{"formula": "niobium titanium selenide Nb₂TiSe₆", "case": "As on the Se site (As_Se) (next to 1 Nb and 2 Ti) in a sheet, substituted fraction x = 1/18", "xc": "r²SCAN", "length of lattice vector a [Å]": 3.519, "lattice parameter b [Å]": 18.37, "thickness d from the bottommost to the topmost atom [Å]": 3.376, "mean distance between the dopant and its 3 nearest neighbours [Å]": 2.568, "ΔA_atom/A_atom [%]": 0.059}
{"formula": "Ga4P3Sb", "sg": "Cm", "case": "(010) surface, 7.9 Å film", "xc": "LDA", "calculated band gap E_g [eV]": 1.02}
{"formula": "strontium titanium chromium oxide Sr₂TiCrO₆", "sg": "Fm-3m", "case": "S on the O site (S_O), substituted fraction x = 1/24", "xc": "HSE", "net μ_spin per cell [μB]": 8, "largest local spin magnetic moment μ_spin [μB]": 1.782}
{"formula": "CsAgBr2", "sg": "P4/nmm", "case": "(001) surface, 10.1 Å film", "xc": "GW (G0W0@PBEsol)", "calculated band gap E_g [eV]": 3.87}
{"formula": "Rh4ZnGe2", "sg": "P4/mmm", "case": "Cd substituting for Zn, 1 in 4", "xc": "GGA-PBEsol", "substitution energy E_sub [eV]": 1.48}
{"formula": "Nb3Au2", "sg": "I4/mmm", "case": "As substituting for Au, 1 in 10", "xc": "r²SCAN", "substitution energy E_sub [eV]": -0.01}
{"formula": "In₆SSe₃Te₂", "sg": "P3m1", "xc": "N12", "calculated largest energy gap near the Fermi level [eV]": 0.304, "calculated gap between the highest occupied and lowest unoccupied levels [eV]": 0.304}
{"formula": "intermetallic Ti₂Fe₃Pt₄", "sg": "C2/m", "case": "(001) surface, 15.3 Å thin film", "xc": "EAM (force field)", "surface energy per unit area [J m⁻²]": 2.48}
{"formula": "intermetallic Ta₅Ga₃", "sg": "I4/mcm", "case": "(101) surface, 11.3 Å thin film", "xc": "r2SCAN+SOC", "density of states within about 0.2 eV of the Fermi energy [states/eV per atom]": 0.766}
{"formula": "intermetallic SrRh₂Sn₂", "sg": "I4/mmm", "case": "(101) surface, 12.3 Å thin film", "xc": "r2SCAN+SOC", "surface energy per unit area [J m⁻²]": 1.20}
{"formula": "lanthanum aluminum silicide La₂AlSi", "sg": "Pmc2₁", "case": "neutral Al on the La site (Al_La) (7-fold site), 32-atom supercell, referenced to the pure elements", "xc": "PET-MAD-S 1.6 (machine-learned potential)", "E_form [eV]": 1.90}
{"formula": "Tl2O", "sg": "R-3m", "xc": "LDA", "volume per atom [Å³/atom]": 21.6, "experimental value": "volume = 22.51 Å³/atom (diffraction)"}
{"formula": "W2Mo3", "sg": "I4/mmm", "xc": "MVS", "density of states within about 0.2 eV of the Fermi energy [states/eV per atom]": 0.481}
{"formula": "cesium bromodiiodide", "sg": "Pnma", "xc": "r²SCAN", "ΔE_f [eV atom⁻¹]": -1.23}
{"formula": "ordered GeS₀.₂₅Se₀.₇₅", "sg": "P2₁/m", "case": "neutral S on the Se site (S_Se) (site 2 of 3), 32 atoms/cell", "xc": "HSE", "calculated largest energy gap near the Fermi level [eV]": 1.480, "calculated gap between the highest occupied and lowest unoccupied levels [eV]": 1.480, "experimental value": "GeS0.25Se0.75 (alloy, Pnma): band gap = 1.27 eV (nanostructure, diffuse reflectance)"}
{"formula": "cobalt nickel indium antimonide CoNiInSb", "sg": "P2₁", "xc": "r2SCAN-L", "calculated band gap E_g [eV]": 0.00}